First-principles data

crystal  space group  theory  remark  volume [Å³/atom]  experiment
ZrSnS4  P2/m  MACE-MPA-0+D3(BJ) (machine-learned potential)  -  22.4  -
Cd4Hg2SeSTe4  C2, No. 5  rev-vdW-DF2  -  33.5  -
NiCu  P4/nmm  WC  -  10.8  -
LiCaP  P-62m, No. 189  PET-MAD-S 1.6+D3(BJ) (machine-learned potential)  -  19.0  -
CdFe2Sb2P6O24  R-3  PET-OMat-S (machine-learned potential)  -  13.2  -
Li2TaSbO6  R-3  MACE-MPA-0 (machine-learned potential)  -  10.9  -
In2Ga2TeS3  R3m, No. 160  PBE+D3(BJ)  -  25.7  -
zinc silicon nitride  P3m1, No. 156  r²SCAN+D3(BJ)  -  10.3  -
InGaAl2N4  P3m1, No. 156  MACE-MPA-0 (machine-learned potential)  -  12.1  -
Cd2Hg2TeSSe2  Pm, No. 6  GGA-PBEsol  -  29.1  -
InGaS3  R32  GGA-PBEsol  -  20.0  -
GST124  R3m, No. 160  rev-vdW-DF2  -  31.2  -
Al4ZrTiO10  Amm2  SevenNet-0 (machine-learned potential)  -  11.0  -
Mg3P2O8  R-3m, No. 166  GGA-PBE  -  10.1  Mg3P2O8 (P21/c): volume = 12.18 Å³/atom (diffraction)
tin disulfide  Fdd2, No. 43  PET-OMAD-S (machine-learned potential)  doubtful: it relaxed to a cell whose proportions differ from the given one's by over 8%  27.4  -
Hf2NbTi2C5  Imm2, No. 44  MACE-MPA-0 (machine-learned potential)  -  11.4  -
ZrTi3Li4  I4mm, No. 107  GGA-PBEsol  -  18.8  -
Ti2NbCo4Al5  Pm, No. 6  SevenNet-0 (machine-learned potential)  -  13.8  -
ScInN2  Pmmn  LDA  -  11.6  -
NaGe2N3  Cmc21, No. 36  GGA-PBE  -  12.6  -
tin antimonide  P4/mmm, No. 123  PET-MAD-S 1.6 (machine-learned potential)  -  28.8  SnSb (Fm-3m): volume = 28.79 Å³/atom (diffraction)
iron monoboride  Pnma, No. 62  GGA-PBEsol  -  7.7  volume = 8.23 Å³/atom (300 K, diffraction)
Cd2SiGeAs4  I-4, No. 82  r²SCAN  -  24.6  -
gallium arsenide  -  r²SCAN  -  22.8  volume = 22.59 Å³/atom (diffraction)
AgInSn  P3m1, No. 156  PET-OMat-S (machine-learned potential)  doubtful: it relaxed to a cell whose proportions differ from the given one's by over 8%  24.1  -
titanium dioxide(B)  C2/m, No. 12  GGA-PBE  -  12.2  TiO2 (P42/mnm): volume = 10.41 Å³/atom (diffraction)
Ga4Te2SeS  Cm, No. 8  PBE+D3(BJ)  -  26.5  -
BaCa5  C2/m, No. 12  r²SCAN  -  46.4  -
In2GaNAs2  I-4m2, No. 119  PET-MAD-S 1.6 (machine-learned potential)  -  21.8  -
NbWTe4  Cm, No. 8  rVV10  -  27.2  -
Al2AsSb  Cm, No. 8  AM05  -  26.4  -
gallium phosphide  -  PET-OMat-S (machine-learned potential)  -  20.9  volume = 20.24 Å³/atom (diffraction)